DFT results

crystal & space group & case & experiment & functional & average volume per atom [A^3/atom] \\
\hline
Si$_{2}$CGe & P$\bar{4}$m2 & - & - & PBE & 15.4 \\
zirconium nitride & P6$_{3}$/mmc & - & ZrN (Fm-3m): volume 11.99 Å³/atom (diffraction) & r2SCAN & 12.5 \\
TiO2 & P42/nmc & - & TiO2 (P42/mnm): volume 10.41 Å³/atom (diffraction) & r2SCAN & 9.8 \\
fluorite-type nickel disilicide & - & - & volume 13.17 Å³/atom (diffraction) & LDA & 12.7 \\
MoW$_{3}$O$_{12}$ & Pmmm & -1% [100] uniaxial strain & - & PBE & 13.9 \\
InCo$_{4}$Ge & P$\bar{6}$m2 & - & - & PBE & 12.9 \\
ReYSi & P4/nmm & - & - & PBE & 19.1 \\
AuCu$_{3}$Br$_{4}$ & I4/mmm & - & - & PET-OMAD-S (machine-learned potential) & 19.6 \\
kieserite-type MgH$_{2}$SeO$_{5}$ & - & +3% [010] uniaxial strain & - & PBE & 11.4 \\
Sr2TiNbO6 & P4/mmm & +0.8% biaxial strain in the (110) plane & - & PET-OMat-S (machine-learned potential) & 13.2 \\
NbTaPdS$_{6}$ & Cm & - & - & PBE+D3(BJ) & 18.5 \\
Fe & I4/mmm & - & Fe (Im-3m): volume 11.78 Å³/atom (diffraction) & PBE & 10.9 \\